Calculated properties

PET-MAD-S 1.6 (machine-learned potential) run on MgLi2SiS4 [I-42m] finished: bulk modulus = 46 GPa
PBEsol run on BaYSe2Cl [P4/mmm] finished: bulk modulus = 50 GPa
r2SCAN run on Cu3Au-type HfIr3, at 2 GPa finished: bulk modulus = 310 GPa [expt.: HfIr3 (Pm-3m) at ambient pressure: bulk modulus = 297.9 GPa (sound velocity)]
SevenNet-l3i5 (machine-learned potential) run on Ca2CdCuO4 [Cmmm] finished: bulk modulus = 106 GPa
LDA run on LaHg2Zn [Fm-3m] finished: bulk modulus = 75 GPa
MACE-MPA-0 (machine-learned potential) run on Hg2Mn2STe3 [Pmmm] finished: bulk modulus = 49 GPa
PET-OMat-S (machine-learned potential) run on Y2Co5P2 [P4/mmm] finished: bulk modulus = 123 GPa
r2SCAN run on In2SnSTe2 [P3m1] finished: bulk modulus = 31 GPa
r2SCAN run on Rb2InH5 [P4/mmm] finished: bulk modulus = 17 GPa
MACE-MPA-0 (machine-learned potential) run on Al2CoCu2 [I4/mmm] finished: bulk modulus = 152 GPa
r2SCAN run on RuNi3 [Pm-3m], on the lattice of RuPd3 finished: bulk modulus = 59 GPa
MACE-MPA-0 (machine-learned potential) run on Na4SnP2 [R-3m] finished: bulk modulus = 27 GPa
SevenNet-l3i5 (machine-learned potential) run on Co2Pd3Ni2 [R3m] finished: bulk modulus = 191 GPa
rVV10 run on Ca4PdCuZn2 [P-6m2] finished: bulk modulus = 30 GPa
MACE-MPA-0 (machine-learned potential) run on Er3GaO [Pm-3m] finished: bulk modulus = 88 GPa
PET-OMat-S (machine-learned potential) run on CoGe2 [P42/mnm] finished: bulk modulus = 111 GPa